With AM05, we obtain for a sheet of Sb2Te3 a theoretical largest eigenvalue gap in the neighborhood of the Fermi level of 0.689 eV and a theoretical electronic gap between occupied and empty levels of 0.689 eV.

With PBEsol+D3(BJ), we obtain for Al1 In2 N3 (P3m1) a theoretical largest eigenvalue gap in the neighborhood of the Fermi level of 0.297 eV and a theoretical electronic gap between occupied and empty levels of 0.297 eV.

In the lab, Li3PO4 (γ, Pnma) shows a band gap of 8.0 eV (single crystal). With LDA, we obtain for β-trilithium phosphate a theoretical largest eigenvalue gap in the neighborhood of the Fermi level of 5.726 eV and a theoretical electronic gap between occupied and empty levels of 5.726 eV.

Calculations on ordered Ge0.375Si0.625 (Amm2) with PBE yield a theoretical largest eigenvalue gap in the neighborhood of the Fermi level of 0.375 eV and a theoretical electronic gap between occupied and empty levels of 0.375 eV.

In experiments on InAs (F-43m), the band gap is 0.36 eV (sphalerite, at Γ). Calculations on zinc-blende InAs (F-43m) with HSE06+D3(BJ) yield a theoretical largest eigenvalue gap in the neighborhood of the Fermi level of 0.236 eV and a theoretical electronic gap between occupied and empty levels of 0.236 eV.

Calculations on Cd1 Mg3 O6 Zn2 (P1) with PBEsol yield a theoretical largest eigenvalue gap in the neighborhood of the Fermi level of 1.505 eV and a theoretical electronic gap between occupied and empty levels of 1.505 eV.

Measurements on undoped Zn2SiO4 (willemite, R-3) find a band gap of 5.4 eV. Calculations on an Au dopant on a Zn site in zinc silicate-II (1 out of 8) with PBE yield a theoretical largest eigenvalue gap in the neighborhood of the Fermi level of 1.461 eV and a theoretical electronic gap between occupied and empty levels of 0.384 eV.

With revPBE, we obtain for a Bi dopant on a Zr site in ZrGeO4 (zirconium germanate) (Pmn21) (1 out of 4) a theoretical largest eigenvalue gap in the neighborhood of the Fermi level of 1.183 eV and a theoretical electronic gap between occupied and empty levels of 0.000 eV.

Calculations on ordered InGa0.5Al0.5O3 (Cm) with HSE06@PBE yield a theoretical largest eigenvalue gap in the neighborhood of the Fermi level of 3.370 eV and a theoretical electronic gap between occupied and empty levels of 3.370 eV.

With HSE06@PBE, we obtain for a Ge dopant on a Sn site in Si5 Sn1 (C2/m) (1 out of 6) a theoretical largest eigenvalue gap in the neighborhood of the Fermi level of 0.725 eV and a theoretical electronic gap between occupied and empty levels of 0.725 eV.

In experiments on undoped Se (grey (trigonal), P3121), the band gap is 1.8 eV. Calculations on substitutional Sb in trigonal selenium (1 out of 27) with r2SCAN+D4 yield a theoretical largest eigenvalue gap in the neighborhood of the Fermi level of 0.355 eV and a theoretical electronic gap between occupied and empty levels of 0.000 eV.

In experiments on ZnSnO3 (R-3), the optical gap is 3.7 eV (at an unstated temperature, by optical absorption). With PBE+D3(BJ), we obtain for ilmenite-type zinc metastannate a theoretical largest eigenvalue gap in the neighborhood of the Fermi level of 1.343 eV and a theoretical electronic gap between occupied and empty levels of 1.343 eV.

Calculations on ordered Al0.5In0.5GaS3 (R3) with r²SCAN yield a theoretical largest eigenvalue gap in the neighborhood of the Fermi level of 1.721 eV and a theoretical electronic gap between occupied and empty levels of 1.721 eV.

Measurements on Mg0.5Zn0.5O (alloy) find a band gap of 4.5 eV (film, metastable solid solution). Calculations on an Al dopant on a Zn site (site 1 of 2) in ordered Mg0.5Zn0.5O (Ama2) (1 out of 8) with PBE yield a theoretical largest eigenvalue gap in the neighborhood of the Fermi level of 1.834 eV and a theoretical electronic gap between occupied and empty levels of 0.000 eV.

Calculations on Ge substituting for Ga in In2GaAlN4 (I-4) (1 in 4) with r²SCAN yield a theoretical largest eigenvalue gap in the neighborhood of the Fermi level of 1.287 eV and a theoretical electronic gap between occupied and empty levels of 0.000 eV.

Calculations on ordered PbZr0.5Ti0.5O3 (Pm) with LAK yield a theoretical largest eigenvalue gap in the neighborhood of the Fermi level of 2.905 eV and a theoretical electronic gap between occupied and empty levels of 2.905 eV.

Calculations on a neutral missing Zn atom (site 1 of 2) in ordered Cd0.2Hg0.4Zn0.4Te (Imm2) (30-site supercell) with LDA yield a theoretical largest eigenvalue gap in the neighborhood of the Fermi level of 0.277 eV and a theoretical electronic gap between occupied and empty levels of 0.000 eV.

Calculations on half-Heusler titanium cobalt antimonide (F-43m) with r2SCAN+rVV10 yield a theoretical largest eigenvalue gap in the neighborhood of the Fermi level of 1.211 eV and a theoretical electronic gap between occupied and empty levels of 1.211 eV.

With PBE0, we obtain for Mo substituting for In (site 1 of 2) in In2GaAlS6 (R3) (1 in 6) (remark: doubtful: the moment doesn't fit the electron count, so bands are partly filled on this k-mesh) a theoretical largest eigenvalue gap in the neighborhood of the Fermi level of 0.401 eV, a theoretical electronic gap between occupied and empty levels of 0.000 eV, a total spin magnetic moment of the cell of 1.5 Bohr magnetons and a largest local spin magnetic moment μ_spin of 1.422 Bohr magnetons.

Measurements on Si3N4 (c (cubic), Fd-3m) find a band gap of 4.8 eV. With HSE06@PBE, we obtain for willemite-II silicon nitride a theoretical largest eigenvalue gap in the neighborhood of the Fermi level of 5.588 eV and a theoretical electronic gap between occupied and empty levels of 5.588 eV.

Measurements on Al0.75Ga0.25N (alloy, wurtzite, P63mc) find a band gap of 5.25 eV (film, 300 K, deep-UV photoluminescence). Calculations on Ge substituting for Ga in GaAl3N4 (P3m1) (1 in 4) with LAK yield a theoretical largest eigenvalue gap in the neighborhood of the Fermi level of 3.460 eV and a theoretical electronic gap between occupied and empty levels of 0.000 eV.

With optB86b-vdW, we obtain for a neutral N interstitial in ScAlN2 (Cm) (36-atom cell) a theoretical largest eigenvalue gap in the neighborhood of the Fermi level of 0.538 eV and a theoretical electronic gap between occupied and empty levels of 0.000 eV.

Calculations on a neutral Ge-on-Si antisite in ordered Ge0.5Si0.5O2 (P21) (24-site supercell) with PBE+D3(BJ) yield a theoretical largest eigenvalue gap in the neighborhood of the Fermi level of 3.774 eV and a theoretical electronic gap between occupied and empty levels of 3.774 eV.

As measured, undoped BaZr0.5Sn0.5O3 (alloy, Pm-3m) has a band gap of 4.2 eV (UV-vis diffuse reflectance at room temperature). Calculations on a N dopant on an O site (next to 2 Sn) in Ba2 O6 Sn1 Zr1 (P4/mmm) (x_N = 8.33%) with mBJ yield a theoretical largest eigenvalue gap in the neighborhood of the Fermi level of 2.414 eV and a theoretical electronic gap between occupied and empty levels of 0.000 eV.